In the lab, unstrained MgGeO3 (R-3) shows a volume of 9.67 Å³/atom (diffraction). Within rigid-ion Morse (force field), MgGeO3 ilmenite (uniaxially strained by +1% along [0001]) is found to have an average volume per atom of 10.0 Å^3/atom. Within HSE, LaPtSbO6 (P-31m) is found to have an average volume per atom of 14.1 Å^3/atom. Co8P8Te5Se3 (P1) was studied in HSE, where its average volume per atom equals 15.9 Å^3/atom. Within rev-vdW-DF2, HfTiS2Se2 (P-3m1) (+0.5% biaxial strain in the (0001) plane) is found to have an average volume per atom of 21.8 Å^3/atom.